We ran r2SCAN+SOC on the (101) surface of tetragonal Mo₄Ta₅Hf (P4/mmm) (12.6 Å thick layer) (remark: doubtful: it includes the strain energy of another functional's geometry) and found that its γ_surf is 3.0 J m⁻². When the (110) surface of CaLaAgTe3 (P21/m) (7.7 Å film) is calculated with PBEsol, the average nearest-neighbor distance is 2.897 Å, the slab thickness d between the centres of the outermost atoms is 6.900 Å and the minimum nearest-neighbour distance is 2.705 Å. When V(Cl)× in tetragonal PtCs₂Cl₄ (P4/mmm) (pure-element reservoirs, 28-atom supercell) is calculated with HSE06 (remark: doubtful: it includes the strain energy of another functional's geometry), the energy of formation is 2.8 eV. When the (100) surface of monoclinic Ag₂Ba₄O (P2₁/m) (14.6 Å thick layer) is calculated with BEEF-vdW, the electronic density of states near the Fermi level (within about 0.2 eV) is 0.743 states/eV per atom. We ran HSE06 on Zn(Se)× (next to 1 Cd and 3 Mg) in triclinic Zn₂CdMg₂Se₅ (P1) (30 atoms per supercell) and found that its calculated largest spacing between adjacent energy levels near the Fermi level is 0.951 eV, its calculated energy of the lowest unoccupied state relative to the highest occupied state is 0.000 eV and its maximum local spin moment is 0.271 μ_B. When Pd(Cu)× in cubic AlCuPdRh (F4̄3m) (pure-element reservoirs, 32-atom supercell) is calculated with N12, the energy of formation is 0.6 eV. We ran PBEsol+D3 on the (010) surface of monoclinic ZnCd₅O₆ (C2/m) (14.7 Å thick layer) (remark: doubtful: it includes the strain energy of another functional's geometry) and found that its γ_surf is 1.7 J m⁻². We ran LDA on Tl2SeI4 (I4/mmm) and found that its electron band mass is 0.46 m_e. We ran EAM (force field) on tetragonal AlFe₂W (P4/mmm) and found that its elastic stiffness coefficient c44 is 75.56 GPa, its Poisson's ratio from the Hill-averaged bulk and shear moduli is 0.315, its speed of sound (longitudinal, polycrystalline) is 4.801 km/s, its speed of sound (shear waves, polycrystal) is 2.497 km/s and its Debye temperature from elastic constants is 348.0 K. When Ga(Al) in monoclinic AlPt₂Sc₃ (C2/m) (1 of 6 replaced) is calculated with r2SCAN, the electronic density of states near the Fermi level (within about 0.4 eV) is 0.574 states/eV per atom. We ran PBEsol on the (112̄0) surface of rhombohedral Mo₃Ti₂ (R3̄m) (11.0 Å thick layer) and found that its workfunction is 4.7 eV. When the (001) surface of tetragonal InAg₈ (I4/mmm) (6.2 Å thick layer) is calculated with r2SCAN+SOC, the calculated bandgap energy is 0.0 eV. We ran HSE06 on the (010) surface of orthorhombic TiInAgS₃ (Cmcm) (15.1 Å thick layer) and found that its E_vac − E_CBM is 4.0 eV. When the (0001) surface of trigonal AlGa₂Pd₂ (P3̄m1) (10.3 Å thick layer) is calculated with r2SCAN, the electronic density of states near the Fermi level (within about 0.2 eV) is 0.259 states/eV per atom. We ran PBEsol on the (112̄0) surface of rhombohedral Cu₆Ag (R3̄) (3.4 Å thick layer) and found that its electronic density of states near the Fermi level (within about 0.2 eV) is 0.310 states/eV per atom. As measured, RhV (P4/mmm) has a volume of 13.58 Å³/atom (diffraction). When monoclinic RhV (P2/m) is calculated with PET-OMat-S (machine-learned potential), the atomic volume is 14 Å³/atom. We ran r2SCAN on the (101̄0) surface of trigonal Sn₄Pb₂S₃Se₃ (P3̄m1) (7.2 Å thick layer) and found that its average nearest-neighbor distance is 2.707 Å, its slab thickness d between the centres of the outermost atoms is 6.358 Å and its minimum nearest-neighbour distance is 2.623 Å. We ran LDA on orthorhombic TaRb₃Se₃Te (Cmc2₁) (remark: doubtful: it includes the strain energy of another functional's geometry) and found that its formation enthalpy is -1.1 eV per atom. When Zn(Sb)× in hexagonal ZnSc₆Sb₂ (P6̄2m) (27 atoms per supercell) is calculated with r2SCAN, the avg. 1NN radial relaxation around the defect (+ outward, − inward) is -0.039 Å and the maximum change in position of a host atom is 0.090 Å. We ran B3LYP on Te(Br) (site 1 of 3) in orthorhombic GaNaBr₄ (Pnma) (1 of 16 replaced) and found that its calculated largest spacing between adjacent energy levels near the Fermi level is 1.849 eV, its calculated energy of the lowest unoccupied state relative to the highest occupied state is 1.681 eV, its net spin magnetization integrated over the cell is 1 μ_B and its maximum local spin moment is 0.618 μ_B. When Ni(Fe) in tetragonal Al₂MnFe (P4/mmm) (1 of 8 replaced) is calculated with r2SCAN (remark: doubtful: the cells may be in different spin or electronic states, so their differences needn't come from the stated change), the a-axis length is 2.901 Å, the unit cell dimension c is 6.112 Å, the mean distance between the dopant and its 8 nearest neighbours is 2.461 Å and the per-atom volume change ΔV/V_0 is 3.278 %. When the (100) surface of orthorhombic MnInF₃ (Ama2) (4.1 Å thick layer) is calculated with r2SCAN+rVV10 (remark: not the ground state), the γ_surf is 0.3 J m⁻². We ran PBEsol on ScPt2Zn (P4/mmm) (remark: without LO-TO splitting) and found that its top zone-centre optical mode is 295 cm⁻¹. We ran r2SCAN on CaSe2O5 (C2/c) and found that its calculated bandgap energy is 3.9 eV.